DFT results

GGA-PBEsol run on L12 trinickel silicide, constrained to the Ni₃Ge lattice finished: ⟨dNN⟩ = 2.495 Å, average distance from the Si site to its 12 nearest neighbors = 2.495 Å
SevenNet-0 (machine-learned potential) run on Sr₂NbSnO₆ [P4/mmm, no. 123] finished: compression modulus = 140 GPa
PBE+D3(BJ) run on WReS2Se2 [Pm], +4.5% biaxial strain in the (001) plane finished: strain energy Es = 34.55 meV per atom, average in-plane stress (tensile positive) = 6.588 GPa
GGA-PBE run on HfZrCoP [P2₁/m, no. 11], -0.75% uniaxial deformation along [100] finished: D(E) averaged from about 0.2 eV below to about 0.2 eV above EF = 0.801 states/eV per atom, strain energy Es = 0.708 meV per atom, σ (uniaxial, tension positive) = -1.676 GPa
GGA-PBEsol run on RuCoPtSi₆ [P3m1, no. 156], sheared by +2.25% between the [11̄00] and [0001] axes finished: ⟨dNN⟩ = 2.344 Å, minimum first-shell distance around Co = 2.236 Å, longest Co–neighbour distance in the first coordination sphere = 2.376 Å
GGA-PBE run on CdZnO2 [R3m], +2% biaxial strain in the (0001) plane, other dimensions held finished: ⟨dNN⟩ = 2.072 Å, minimum first-shell distance around Cd = 2.213 Å, longest Cd–neighbour distance in the first coordination sphere = 2.253 Å
r2SCAN+rVV10 run on VMoS₂Se₂ [P6̄m2, no. 187] finished: highest spin moment of any atom = 1.051 μB
PBE+D3(BJ) run on CsCl-type cesium fluoride [Pm3̄m, no. 221] (remark: without LO-TO splitting) finished: highest-frequency Γ mode without LO–TO splitting = 78 1/cm [lab value: CsF (Fm-3m): highest zone-centre phonon = 127 cm⁻¹ (film, far-infrared transmission)]
MACE-MPA-0 (machine-learned potential) run on Cs₂LiBiBr₆ [Fm3̄m, no. 225], -0.5% uniaxial deformation along [111] finished: strain energy Es = 0.062 meV per atom, σ (uniaxial, tension positive) = -0.110 GPa
optB88-vdW run on Fe₂GeN₄ [Fd3̄m, no. 227] finished: D(E) averaged from about 0.4 eV below to about 0.4 eV above EF = 0.534 states/eV per atom, spin polarization near the Fermi level = -56.48 %, highest spin moment of any atom = 1.716 μB
GGA-PBEsol run on SnGeSi2O8 [Pm], +1% biaxial strain in the (001) plane finished: volume per atom = 9.4 Å^3/atom
PET-OMAD-S+D3(BJ) (machine-learned potential) run on MgZn₂O₃ [Cmc2₁, no. 36], -2% (010) biaxial strain finished: volume per atom = 11.4 Å^3/atom
MACE-MPA-0 (machine-learned potential) run on Ge2SnSiO8 [Immm], -1.6% biaxial strain in the (010) plane finished: volume per atom = 9.8 Å^3/atom
GGA-PBEsol run on PdCo₂Ni [P2₁/m, no. 11] finished: calculated E_gap = 0.00 eV
PET-OMat-S (machine-learned potential) run on purple plague (AuAl₂) [Fm3̄m, no. 225], +1.6% uniaxial deformation along [001] (remark: without LO-TO splitting) finished: highest-frequency Γ mode without LO–TO splitting = 239 1/cm
CHGNet 0.3.0 (machine-learned potential) run on cubic barium zirconate, -0.75% (001) biaxial strain finished: strain energy Es = 1.800 meV per atom, average in-plane stress (tensile positive) = -2.434 GPa
r²SCAN run on IrPdSi₂ [Pmn2₁, no. 31] finished: D(E) averaged from about 0.2 eV below to about 0.2 eV above EF = 0.156 states/eV per atom
vdW-DF run on NaBiNH [R3m, no. 160] finished: volume per atom = 17.2 Å^3/atom
PBE+D3(BJ) run on ordered MoS₀.₅Se₁.₅ [P3m1, no. 156], sheared by +3% between the [11̄00] and [112̄0] axes finished: directionally averaged hole effective mass (harmonic mean) = 0.887 m_0, strain energy Es = 4.069 meV per atom, shear stress component = 2.282 GPa
MACE-MPA-0 (machine-learned potential) run on WVO₄ [Cmmm, no. 65] (remark: not the ground state; doubtful: it relaxed to a cell whose proportions differ from the given one's by over 8%) finished: compression modulus = 186 GPa
PBE+D3(BJ) run on Hf₂TaS₃Se₃ [P3m1, no. 156], -2.4% (0001) biaxial strain finished: D(E) averaged from about 0.2 eV below to about 0.2 eV above EF = 0.297 states/eV per atom, strain energy Es = 13.71 meV per atom, average in-plane stress (tensile positive) = -4.025 GPa
GGA-PBEsol run on chromia [R3̄c, no. 167] finished: unit cell dimension a = 4.847 Å, unit-cell edge length c = 13.74 Å, theoretical density = 5.418 g/cc, ⟨dNN⟩ = 1.939 Å [lab value: a = 4.96, c = 13.584 Å, density = 5.21 g/cm³ (corundum)]
r²SCAN run on ordered GaP₀.₅As₀.₅ [Pmn2₁, no. 31] finished: GH = 52.96 GPa, polycrystalline Young's modulus (Hill) = 130.4 GPa, Hill-averaged Poisson ratio = 0.231, theoretical Vickers hardness (Hv, empirical model) = 7.997 GPa, isotropic aggregate VP = 5.645 km s⁻¹
GGA-PBEsol run on ordered InAs₀.₅Sb₀.₅ [P4̄m2, no. 115] (remark: doubtful) finished: GH = 20.94 GPa, polycrystalline Young's modulus (Hill) = 54.90 GPa, C11 = 78.21 GPa, C12 = 29.15 GPa, C13 = 38.10 GPa, C33 = 69.11 GPa